compound & space group & system & experiment & method & result \\
\hline
nickel sulfide (Ni$_4$S) & I$\bar{4}$2m, No. 121 & in the Pd$_4$S lattice & - & r2SCAN meta-GGA & net moment 0.41 μB/atom \\
Mg3HgZn4Se8 & P3m1 & - & - & BEEF-vdW & calculated band gap 0.56 eV \\
As1 B1 O1 V1 & P4/nmm, No. 129 & - & - & DFT (PBEsol) & calculated band gap 0.00 eV \\
Cd1 Mg1 Mn4 S2 Se4 & P1, No. 1 & in the MgCdZn$_4$S$_2$Se$_4$ lattice & - & r2SCAN meta-GGA & largest spin moment on one atom 4.381 μB \\
hafnium monosulfide (HfS) & P6$_3$/mmc, No. 194 & - & - & MS-PBEl & energy of formation -1.36 eV/atom \\
intermetallic SrPd$_2$GaAl & I$\bar{4}$m2, No. 119 & - & - & MACE-MPA-0 (machine-learned potential) & energy of formation -0.70 eV/atom \\
GaAlSe2 & P-6m2 & -3% biaxial strain in the (0001) plane, other dimensions held & - & DD-r²SCANH & onset of strong absorption (10 per μm) 3.919 eV; reflectance at 589 nm 20.64 %; refractive index at 589 nm 2.665; extinction coefficient at 589 nm 0.000; refractive index at 193 nm 2.696; extinction coefficient at 193 nm 2.164 \\
Bi2 I1 La1 O4 & P4/mmm, No. 123 & - & volume = 19.32 Å³/atom (diffraction) & r2SCAN meta-GGA & volume 19.7 Å³/atom \\